Computed values

Ni₂Ge(010) surface in #62, 5.7 Å film
functional: PBEsol
specific surface energy: 1.85 J/m²

Cd3Hg2Te5 in Cm, Sb substituting for Te (site 4 of 5), 1 in 15
functional: PBE
lattice parameter along the a axis: 8.137 angstrom
lattice constant b: 4.701 angstrom
c-axis lattice parameter: 19.27 angstrom
average distance from the impurity site to the 4 nearest atoms: 2.787 angstrom
change in average atomic volume: -0.316 %

HfGe₅N₄O₆ in #8
functional: MACE-MPA-0+D3(BJ) (machine-learned potential)
remark: doubtful: the cell and its end members may not have kept one structure
excess enthalpy over a mechanical mixture of Cmcm Hf₃N₂O₃ and Cmcm Ge₃N₂O₃: 88.03 meV atom⁻¹

Cs2NaScF6 in Fm-3m, (110) surface, 12.1 Å film
functional: LDA
valence band maximum below the vacuum level: 8.05 eV

Pt₃Hg(111) surface in #221, 6.9 Å film
functional: optB88-vdW
DOS within ~0.2 eV of E_F: 1.112 states/eV per atom

AlAs, (110)-oriented film, about 12 Å thick, with Sb for the outermost As
functional: PBE0@PBE
computed smallest direct gap: 2.204 eV

HfGeO₄(100) surface in #65, 12.9 Å film
functional: HSE06@PBE
computed band-gap energy: 2.92 eV

GaAlN2 in P3m1, (11-20) surface, 9.5 Å film
functional: HSE06@PBE
computed band-gap energy: 3.47 eV

Na₃BN₂ in #14
functional: HSE06
computed largest E_g near the Fermi energy: 2.745 eV
computed E_gap (HOMO-LUMO): 2.745 eV

SnSiTe in #129
functional: PBE
DOS within ~0.2 eV of E_F: 0.462 states/eV per atom

GeSi2N4 in P21/m, Ga substituting for Ge, 1 in 4
functional: PBEsol
remark: doubtful: the moment doesn't fit the electron count, so bands are partly filled on this k-mesh
cell spin magnetic moment: 0.688 μB
highest spin magnetic moment among all atomic sites: 0.136 μB

WSSe in #8, two-dimensional crystal, 1 layer
functional: r2SCAN+D3(BJ)
cleavage energy E_cl: 0.45 J/m²

alpha-GeSe in #62, two-dimensional crystal, 1 layer
functional: LDA
valence band maximum below the vacuum level: 4.75 eV
experimental value: GeSe (orthorhombic layered, Pnma): ionisation energy = 5.48 eV (XPS)

IrAl₃(11-20) surface in #194, 8.6 Å film
functional: PBEsol
DOS within ~0.2 eV of E_F: 0.293 states/eV per atom

InTeI in P21/c, sheet, 1 layer
functional: revPBE+D3(BJ)
valence band maximum below the vacuum level: 5.76 eV

WGeSi(100) surface in #107, 6.6 Å film
functional: PBE
nearest-neighbor distance averaged over all atoms: 2.594 angstrom
height difference between the highest and lowest nuclei in the film: 5.217 angstrom
minimum distance between any two atoms: 2.539 angstrom

3C-SiC in F-43m, (110) surface, 7.7 Å film, hydrogen-capped
functional: r2SCAN
remark: doubtful: it includes the strain energy of another functional's geometry
surface formation energy with respect to the bulk and H₂ molecules: -0.067 J/m²

zinc-blende MgSe(110) surface, 8.4 Å film
functional: HSE06@PBE
computed band-gap energy: 3.73 eV
experimental value: bulk MgSe (zinc blende, F-43m): band gap = 4.05 eV (300 K)

ZrTi5N6 in C2/m, (100) surface, 19.2 Å film
functional: vdW-DF-C09
remark: doubtful: it includes the strain energy of another functional's geometry
specific surface energy: 2.10 J/m²

TiWO₅(100) surface in #31, 5.7 Å film
functional: PBEsol
computed smallest direct gap: 2.267 eV

kawazulite (Bi₂Te₂Se), two-dimensional crystal, 2 layers
functional: r2SCAN+D3(BJ)
nearest-neighbor distance averaged over all atoms: 3.051 angstrom
thickness t measured between outermost atomic centres: 17.54 angstrom
average interlayer distance d: 10.32 angstrom

hexagonal diamond Si(11-20) surface, 9.6 Å film, hydrogen-capped
functional: HSE06@PBE
computed smallest direct gap: 2.262 eV
experimental value: bulk Si (Fd-3m): smallest direct gap = 3.37 eV (298 K)

PbSnSSe in R3m, neutral Se vacancy, 28-atom cell
functional: PBE
computed largest E_g near the Fermi energy: 0.399 eV
computed E_gap (HOMO-LUMO): 0.399 eV

Sn3STe2 in P-3m1
functional: MACE-MPA-0 (machine-learned potential)
formation energy from the elements: -0.33 eV atom⁻¹

ZnSiN₂ in #166, neutral V_Si, 28-atom cell
functional: PBEsol
avg. 1NN radial relaxation around the defect (+ outward, − inward): 0.228 angstrom
maximum host-atom displacement Δr_max: 0.228 angstrom

ScAlN₂(110) surface in #123, 8.7 Å film
functional: r2SCAN
electron affinity χ: 1.94 eV

ScB2 in Cmmm
functional: revPBE
DOS within ~0.4 eV of E_F: 0.290 states/eV per atom

rock-salt ZrC
functional: PBEsol
Poisson's ratio ν_H in the Hill approximation: 0.210
longitudinal wave velocity of the polycrystalline aggregate: 8.307 km/s
polycrystalline transverse sound velocity: 5.035 km/s
Debye temperature Θ_D from the average sound velocity: 709.2 K
experimental value: Poisson's ratio = 0.2 (single crystal, 298 K), longitudinal speed of sound = 8.24 km/s (298 K), Debye temperature = 649 K (calorimetric, per gram-atom basis, average or preferred value, low-temperature heat capacity)

ZrTa₂C₃(10-10) surface in #164, 8.3 Å film
functional: PBEsol
nearest-neighbor distance averaged over all atoms: 2.086 angstrom
height difference between the highest and lowest nuclei in the film: 7.033 angstrom
minimum distance between any two atoms: 1.992 angstrom

Sc₃InGa₂N₆ in #8, neutral V_N (site 2 of 6), 24-atom cell
functional: PBEsol
avg. 1NN radial relaxation around the defect (+ outward, − inward): 0.027 angstrom
maximum host-atom displacement Δr_max: 0.138 angstrom

W₂S₃Se in #8, two-dimensional crystal, 1 layer
functional: PBE+D3(BJ)
computed band-gap energy: 1.82 eV

SiGe in #156, Co_Si (site 1 of 3), 1 in 12
functional: LDA
remark: doubtful: the moment doesn't fit the electron count, so bands are partly filled on this k-mesh
cell spin magnetic moment: 0.777 μB
highest spin magnetic moment among all atomic sites: 0.551 μB